Simulation summary

Task: estimate the r2SCAN result for the point defect B_C in hafnium indium carbide MAX phase (25% B).
Answer: density of states within about 0.4 eV of the Fermi level 0.312 states/eV per atom

Task: estimate the PBE result for Ga4AsP3 (P-43m) (remark: doubtful).
Answer: static dielectric constant 13.9

Q: What does PBE give for perovskite calcium manganese oxide (Pnma, orthorhombic) (remark: not the ground state)?
A: The lattice constant a is 5.353 Å, the lattice constant b is 7.504 Å and the lattice constant c is 5.291 Å.
In experiments on it, a = 5.275, b = 7.457, c = 5.267 Å (X-ray powder diffraction, on the paper's own axes).

Q: What does LDA give for O1-cobalt(IV) oxide?
A: The magnetic moment is 0.24 μB/atom.

Task: estimate the PBE result for the (11-20) surface of Cr1 Na1 Se2 (R-3m, rhombohedral) (7.4 Å film) (remark: doubtful: it includes the strain energy of another functional's geometry).
Answer: surface energy 0.62 J/m2

Q: What does r2SCAN give for the (11-20) surface of C3 Si5 (R3m, rhombohedral) (7.9 Å film)?
A: The density of states within about 0.2 eV of the Fermi level is 0.262 states/eV per atom.

Task: estimate the PBEsol result for Fe2 Ni2 S3 Te1 Tl2 (C2, monoclinic) (remark: not the ground state).
Answer: mean distance from S to its 4 nearest neighbours 2.198 Å and mean distance from Te to its 4 nearest neighbours 2.529 Å

Q: What does LDA give for a nanosheet of S1 Sb2 Se1 Te1 (R3m, rhombohedral) (2 layers)?
A: The hole mass (harmonic mean over directions) is 0.291 m_e.

Task: estimate the r2SCAN result for the (0001) surface of Ag (metallic silver) (R-3m, rhombohedral) (14.2 Å film).
Answer: density of states within about 0.2 eV of the Fermi level 0.280 states/eV per atom

Task: estimate the PBE+D3 result for the (0 1 0) surface of C1 O4 Si1 (Cc, monoclinic) (3.9 Å film) (remark: doubtful: it includes the strain energy of another functional's geometry).
Answer: surface energy 0.53 J/m2

Task: estimate the RPBE result for a nanosheet of ZrSe2 (zirconium(IV) selenide).
Answer: ionization potential 5.43 eV

Task: estimate the TPSS result for the point defect V_Al^0 in Al1 Ir3 (Pm-3m, cubic) (32-atom cell, Ir-rich) (remark: doubtful: it includes the strain energy of another functional's geometry).
Answer: formation energy 2.65 eV

Q: What does SevenNet-0 (machine-learned potential) give for the (0 0 1) surface of Cu5 Mn1 (P2/m, monoclinic) (6.3 Å film)?
A: The surface energy is 1.07 J/m2.

Task: estimate the PBEsol result for the (0001) surface of beta-Ge3N4 (P63/m) (7.7 Å film).
Answer: mean distance to the nearest neighbour 1.812 Å, distance between the film's outermost nuclei 6.902 Å and shortest distance between two atoms 1.746 Å

Task: estimate the PBEsol result for C substituting for P (next to 1 Mo, 3 Ta and 2 W) in TaWMoP3 (Cm) (11.1% C).
Answer: density of states within about 0.4 eV of the Fermi level 0.410 states/eV per atom

Task: estimate the MACE-MPA-0 (machine-learned potential) result for the (0 0 1) surface of ordered Sn0.5Si0.5O2 (P21, monoclinic) (9.4 Å film).
Answer: surface energy 0.33 J/m2